Simulation summary

Crystal, Symmetry, Functional, Mean atomic volume [Å^3/atom], expt.
Hf3MoC2N2, No. 5, PET-OMAD-S (machine-learned potential), 11.4, -
Cd3PbSnSe2Te3, No. 5, GGA-PBEsol, 27.1, -
Hf2RuSi2, P4/mbm, r²SCAN, 16.2, -
KCuS, No. 63, PET-MAD-S 1.6+D3(BJ) (machine-learned potential), 20.9, -
SrMg3Hf2Zr2Sb8, C2/m, GGA-PBEsol, 26.0, -
Cd4ZnSe2Te3, No. 44, GGA-PBEsol, 30.4, -
Tl2Te, No. 63, PET-OMAD-S (machine-learned potential), 34.5, "Tl2Te (C2/c): volume = 32.68 Å³/atom (293 K, diffraction)"
Ba2ScSnO6, No. 123, GGA-PBEsol, 14.2, -